Calculated properties

[PBEsol's bands and phonons, by Fröhlich's formula] K3InBr3Cl (Pm-3m): dimensionless Fröhlich electron–phonon coupling for the carrier type with the stronger coupling = 6.1
[r²SCAN+U+rVV10] FeCl3 (#70) (remark: the magnetic order is undecided): maximum magnetic moment on an individual atom = 4.06 Bohr magnetons, magnetic polarization J = 0.63 T, FM stabilisation energy against the most favourable competing order = 0.0 meV per magnetic atom [expt.: FeCl3 (R-3): ordered moment = 4.3 μB (for Fe, at 4.2 K, by neutron diffraction)]
[HSE] LiRbS (#129): computed band gap = 3.95 eV
[r²SCAN] BeRe2Si3 (#139): ρ_calc = 10.49 g cm⁻³, atomization energy per atom = 5.88 eV per atom, DOS at the Fermi level = 0.067 per eV per atom